As measured, Pt2Si (I4/mmm) has a formation enthalpy of -190 kJ/mol (298.15 K, calorimetry).
Task: estimate the LAK result for α-Pt2Si.
Answer: formation energy -0.7 eV per atom

Measurements on BeAlSiO4(OH) (P21/c) find a formation enthalpy of -2533 kJ/mol, or -2.9169 eV/atom (euclase, 298 K).
Task: estimate the BLYP result for euclase (BeAlSiO4(OH)).
Answer: formation energy -2.7 eV per atom

In the lab, CdCO3 (R-3c) shows a formation enthalpy of -750.6 kJ/mol (otavite, 298 K).
Task: estimate the HSE result for calcite-type CdCO3.
Answer: formation energy -1.4 eV per atom

In experiments on MgI2 (P-3m1), the formation enthalpy is -364.1 kJ/mol (quoted from a thermochemical compilation).
Q: What does HSE06, corrected for spin-orbit coupling give for CdI2-type MgI2 in P-3m1?
A: The formation energy is -1.2 eV per atom.